Calculated properties

* trigonal ordered Ga0.5Al0.5N (P3m1), (11-20) surface, film thickness 7.9 Å: PBE0@PBE computed VBM–CBM gap 4.0 eV
* SnGeO4 (I41/a), (001) surface, 5.4 Å film: r2SCAN computed VBM–CBM gap 2.0 eV
* Al2NP (R3m): HSE06 computed VBM–CBM gap 0.2 eV
* rhombohedral AsSbSTe2 (R3m), two-dimensional crystal, 2-layer: PBE0@PBE computed VBM–CBM gap 1.4 eV
* B2 CoGa, (110) surface, film thickness 8.2 Å: PBEsol computed VBM–CBM gap 0.0 eV
* monoclinic W2ZnMgO8 (P2): PBEsol computed VBM–CBM gap 3.1 eV
* sphalerite-type cadmium selenide, (110) surface, film thickness 13.2 Å: PBE computed VBM–CBM gap 1.1 eV [experiment: bulk CdSe (sphalerite, F-43m): band gap = 1.7 eV (300 K, direct)]
* trigonal ordered InAs0.5Sb0.5 (P3m1), (11-20) surface, film thickness 4.4 Å: HSE06 computed VBM–CBM gap 2.2 eV [experiment: InAs0.5Sb0.5 (alloy, zinc blende, F-43m): band gap = 0.11 eV (film, 5 K, magneto-infrared transmission)]